First-principles data

formula	space group	case	theory	remark	atomic volume [Å3/atom]	experiment
Hf2Pt3Ru3	Pmmm	-	r2SCAN	-	15.5	-
Hf3VNi4	No. 123	-	PBEsol	-	14.5	-
WFe2Ni	No. 123	-	LDA	doubtful	11.0	-
YPd2Sb	No. 225	-	MACE-MPA-0 (machine-learned potential)	-	19.7	-
δ-tantalum(III) nitride	No. 225	at 5 GPa	PET-OMat-S (machine-learned potential)	-	10.6	TaN (P6/mmm) at ambient pressure: volume = 11.31 Å³/atom (diffraction)
orthorhombic monostrontium ruthenate	-	-	PBEsol	-	11.9	volume = 12.08 Å³/atom (diffraction)
LuWO4	Cmmm	-	HSE06	-	12.5	-
AuCu3-type YTl3	Pm-3m	-	PBEsol+U	-	25.5	volume = 25.63 Å³/atom (diffraction)
titanium(IV) oxide (TiO2)	No. 180	started as P6222	AM05	-	19.8	TiO2 (P42/mnm): volume = 10.41 Å³/atom (diffraction)
Cd3Be3SSe5	No. 8	-	r2SCAN	-	22.1	-
strontium boride (SrB6)	No. 221	-1.5% uniaxial strain along [110]	PBEsol	-	10.3	-
Ti3VAl2N2	P-3m1	P-3m1 order with 17% unlike pairs	MACE-MPA-0 (machine-learned potential)	-	12.8	-
ordered Mg0.25Zn0.75Te	No. 156	-	PBEsol	-	29.2	-
WPt2Co	No. 63	at 6 GPa	EAM (force field)	-	14.2	-
FeGa2	P4/mmm	-	MACE-MPA-0 (machine-learned potential)	not the ground state	15.3	-
In6GaAlN8	No. 156	+2.4% biaxial strain in the (0001) plane	PET-OMat-S (machine-learned potential)	-	15.2	-
CaCu2S2	P-3m1	-	SevenNet-0 (machine-learned potential)	-	17.3	-
Mg6BiSbN	F-43m	+1% biaxial strain in the (001) plane	PET-OMat-S (machine-learned potential)	-	20.5	-
HfTi2NiSi4	Pm	-	MACE-MPA-0 (machine-learned potential)	-	14.6	-
CoAgAl2	Fm-3m	at 5 GPa	EAM (force field)	-	14.5	-
SnSi4C3Ge2	No. 44	-1% biaxial strain in the (100) plane	rev-vdW-DF2	-	15.9	-
SbBi3	Im-3m	-	r2SCAN	-	33.2	-
B7NP6	No. 119	-	PET-MAD-S 1.6+D3(BJ) (machine-learned potential)	-	10.7	-
Ga3AlNAs3	No. 156	-	r2SCAN	-	19.9	-
SrCrSi4O10	No. 130	-	SevenNet-0 (machine-learned potential)	-	14.1	volume = 13.50 Å³/atom (diffraction)
CSe2	P42/mnm	-	vdW-DF-cx	-	30.1	-
C10H7N3	No. 2	+2.4% biaxial strain in the (010) plane	rVV10	-	10.3	unstrained C10H7N3 (P-1): volume = 10.56 Å³/atom (293 K, diffraction)
RuGe	No. 191	-	BEEF-vdW	-	17.2	-
TaCoGa2	No. 63	-	vdW-DF2	-	15.4	-
Ba2DySbO6	No. 225	-	r2SCAN	-	15.1	volume = 14.98 Å³/atom (diffraction)
ordered Si0.5Ge0.4Sn0.1	No. 44	at 2 GPa	GFN1-xTB (tight binding)	-	23.2	-
HRhS2	Pmn21	+1.6% biaxial strain in the (010) plane	r²SCAN+D3(BJ)	-	15.8	-